Computed values

compound	space group	lab value	method	remark	highest-frequency Γ mode without LO–TO splitting [1/cm]
rhombohedral NaPt₂S₃	R-3m	-	MACE-MPA-0 (machine-learned potential)	without LO-TO splitting	323
cubic perovskite calcium titanium oxide	-	-	PET-OMAD-S+D3(BJ) (machine-learned potential)	without LO-TO splitting	601
InCu3O2	R-3m	-	DFT-PBEsol	without LO-TO splitting	610
indium(III) nitride (InN)	-	InN (F-43m): highest zone-centre phonon 457 cm⁻¹ (film, Raman scattering)	DFT-PBE	without LO-TO splitting	538